Simulation summary

| crystal | space group | system | experimental value | functional | remark | result |
|---|---|---|---|---|---|---|
| InSiAsO6 | P312, trigonal | - | - | r2SCAN | - | ρ 5.81 g cm⁻³; energy above the convex hull of competing phases 18 meV per atom; atomization energy per atom 5.05 eV per atom |
| zircon-type LuVO4 | I41/amd, tetragonal | - | optical gap 3.76 eV (at an unstated temperature, by optical absorption, on a single crystal) | HSE06 | - | calculated min. direct gap 4.48 eV |
| L12 TiIr3 | Pm-3m | (110) surface | - | r2SCAN | - | γ_surf 3.0 J m⁻² |
| ZrIrSn | P-62m, hexagonal | - | - | r2SCAN | - | ΔEf -0.8 eV per atom |
| uncomplexed tin point defect in HfO2 with μ(O) at −1 eV relative to its reference | - | - | - | HSE06 | Fermi level 2 eV below the conduction edge | ΔEf 0.587 eV |
| GdSCl | Pmmn, orthorhombic | - | - | r²SCAN+rVV10 | - | net magnetization 0.0 μB per atom |
| 10^16.5 cm⁻³ N-doped ZnTe from growth at 900 °C and anion share 0 | - | - | - | VASP (PBEsol) | - | log10 hole carrier concentration (cm-3) 17.82; acceptor level above the valence band maximum 0.0447 eV |
| Li2RhPb | F-43m, cubic | - | - | r²SCAN+rVV10 | - | ΔEf -0.3 eV per atom |
| CuGaCl4 | P-42c | - | - | r2SCAN | - | ΔEf -1.1 eV per atom |
| BaGa2SiTe6 | I422, tetragonal | - | - | r²SCAN+rVV10 | - | ΔEf -0.7 eV per atom |
| Li2Al3TaO8(10-14) slab | R-3m, rhombohedral | - | - | r2SCAN | - | valence band maximum below the vacuum level 6.9 eV |
| Cd3SiO5 | P4/nmm, tetragonal | - | - | r2SCAN | - | atomic volume 13 A^3/atom |